crystal	symmetry	system	expt.	theory	remark	result
Cu₃FeZr₂	R-3m, rhombohedral	constrained to the Zr₂FePt₃ lattice	-	optB88-vdW	-	magnetization M 0.11 μB/atom
Ga₃AlN₂Sb₂	Cm, monoclinic	-	-	PBEsol	-	D_calc 5.864 g cm⁻³; average nearest-neighbor distance 2.140 Å; length of lattice vector a 11.77 Å; unit-cell edge length b 3.090 Å; c 9.015 Å; β (conventional cell) 118.7 deg
Al₃As₂Sb	I-4m2, tetragonal	under uniaxial strain of +0.75% in the [001] direction	-	PBE	-	average volume per atom 25.7 Å^3/atom
ZnMg₂O₃	P-3m1, trigonal	-	-	PBEsol	-	me* 0.33 mₑ
AgAsSe2	R-3m	-	-	PBEsol	doubtful	density of states within about 0.2 eV of the Fermi energy 0.143 states/eV per atom
CoNiMo₂	P3m1, trigonal	constrained to the Mo₂RuCo lattice	-	r2SCAN	-	magnetization M 0.43 μB/atom
21R-SiC	-	under uniaxial strain of -0.75% in the [0001] direction	unstrained SiC (P3m1): volume 10.35 Å³/atom (diffraction)	EDIP (force field)	-	average volume per atom 10.3 Å^3/atom
ZnCd₂SSe₂	I-4m2, tetragonal	-	-	PBE	-	bulk modulus B0 51 GPa
PtSnS₂Se₂	P2/m, monoclinic	-	-	HSE06@PBE	-	calculated band gap 0.74 eV
Zn₄CuFe	P6/mmm, hexagonal	-	-	PBE	-	D_calc 7.771 g cm⁻³; average nearest-neighbor distance 2.505 Å; length of lattice vector a 4.201 Å; c 5.326 Å; mean distance between the iron site and the 14 closest atoms 2.742 Å
α-PbCsI₃	-	-	PbCsI3 (Pnma): formation enthalpy -538.9 kJ/mol (solution calorimetry in DMSO)	LDA	-	ΔEf -1.29 eV per atom
ilmenite-type TiMgO₃	-	(0001) biaxial strain, ε = +1%	unstrained TiMgO3 (R-3): volume 10.26 Å³/atom (diffraction)	PET-OMAD-S (machine-learned potential)	-	average volume per atom 10.3 Å^3/atom
SnTiSe₄	P2/m, monoclinic	constrained to the ZrSnSe₄ lattice	-	r2SCAN	-	N(EF) 0.233 states/eV per atom
GeBi₄Te₇	P-3m1, trigonal	at a pressure of 1 GPa	GeBi4Te7 (P-3m1) at ambient pressure: band gap 0.21 eV (electrical resistivity)	LDA	-	calculated Eg^dir 0.371 eV
ScGaLu₂O₆	P-6m2, hexagonal	under uniaxial strain of +1.5% in the [1-100] direction	-	LDA	-	c 11.72 Å; D_calc 7.637 g cm⁻³; average nearest-neighbor distance 2.012 Å; minimum distance from Ga to its nearest neighbors 1.868 Å; maximum first-shell bond length around gallium 2.011 Å; mean strain normal to the load axis -0.512 %
PdPtSi	F-43m, cubic	-	-	PBE	-	average volume per atom 15.7 Å^3/atom